PBEsol run on AuSbTe2O8 in P2 finished: directionally averaged hole effective mass (harmonic mean) = 1.077 m_e
PBEsol run on ScYAl2O6 in R3, on the lattice of ScInAl2O6 finished: average distance from each atom to its closest neighbor = 1.925 angstrom, average of the 6 shortest interatomic distances from the Y site = 2.306 angstrom
LDA run on Ag6InSn in P4/mmm, +3% biaxial strain in the (001) plane finished: density of states within about 0.2 eV of the Fermi energy = 0.299 states/eV per atom, strain energy Es = 5.343 meV per atom, mean biaxial stress (tension positive) = 1.556 GPa
PBEsol run on LaYAl2O6 in P4/mmm, +1.6% uniaxial strain along [001], other dimensions held finished: strain energy Es = 2.748 meV per atom, uniaxial stress σ (positive in tension) = 5.650 GPa
PBEsol run on Zn4TeSe3 in R3m finished: elastic constant C13 = 35.65 GPa, elastic constant C33 = 110.9 GPa, elastic constant C44 = 23.64 GPa
PET-OMat-S+D3(BJ) (machine-learned potential) run on Mo2S3Se in P21/m, -1.2% biaxial strain in the (001) plane finished: strain energy Es = 3.968 meV per atom, mean biaxial stress (tension positive) = -2.998 GPa
PBE+U run on Na2Mn4Zn2O7 in P42/mnm finished: maximum atom-resolved spin moment = 4.490 μB
LDA run on Sr2RuSnO6 in P4/mcc (remark: doubtful: it includes the strain energy of another functional's geometry) finished: energy relative to the ordered I4/m structure = -11.02 meV per atom
PBE run on Co2OTe in P21/m finished: formation energy = 0.0 eV/atom
PBE run on HfTiN2 in P-6m2, on the lattice of HfZrN2 (remark: doubtful) finished: ⟨vF⟩ = 3.503 10⁵ m/s
PBEsol run on SiO2 in Fddd, +1% uniaxial strain along [100] finished: calculated electronic band gap = 5.6 eV; vs measured: unstrained SiO2 (amorphous, fused silica): band gap = 8.9 eV
r²SCAN run on K in Im-3m finished: cell volume per atom = 76 Å³ per atom; vs measured: volume = 72.23 Å³/atom (78 K, diffraction)